wurtzite boron monoarsenide (P63mc, #186) | r²SCAN | atomic volume: 14 Å3/atom; vs measured: BAs (F-43m): volume = 13.63 Å³/atom (diffraction)
Li9Y (P4/nmm) | r²SCAN | atomic volume: 22 Å3/atom
FePSe (P21212, #18) | r²SCAN | atomic volume: 15 Å3/atom
NaGa2 (Imma) | r²SCAN | atomic volume: 20 Å3/atom
silver mercuric iodide (Ag2HgI4) (P-42m, #111) | r2SCAN+rVV10 | atomic volume: 37 Å3/atom; vs measured: volume = 36.41 Å³/atom (diffraction)
Sn2Pt3Se6 (P3m1, #156) | HSE06 | atomic volume: 25 Å3/atom
lutetium orthoborate (LuBO3) (R3, #146) | r²SCAN | atomic volume: 12 Å3/atom; vs measured: LuBO3 (R-3c): volume = 11.31 Å³/atom (diffraction)
RaAcPt2 (P21/m) | r²SCAN | atomic volume: 30 Å3/atom